When In5GaAlN7 [R3m] (-1.5% [0001] uniaxial strain) is calculated with MS0 (remark: doubtful), the hole effective mass (harmonic mean over directions) is 0.648 m_e.
When LaLuSi2 [Amm2] is calculated with PET-OMat-S (machine-learned potential), the volume per atom is 23.2 Å³/atom.
As measured, CaTi2O4 (Cmcm) has a volume of 10.87 Å³/atom (diffraction). We ran PBEsol on CaTi2O4 [Cmcm] and found that its volume per atom is 10.5 Å³/atom.
We ran PBEsol on AlB5N6 [P3m1] (pressurized to 3 GPa) and found that its lattice parameter a is 2.630 Å, its length of lattice vector c is 13.12 Å, its crystallographic density D_x is 3.487 g cm⁻³, its mean distance to the closest neighbouring atom is 1.571 Å, its shortest B–neighbor distance in the first coordination shell is 1.523 Å and its first-shell B bond distance (max.) is 1.609 Å.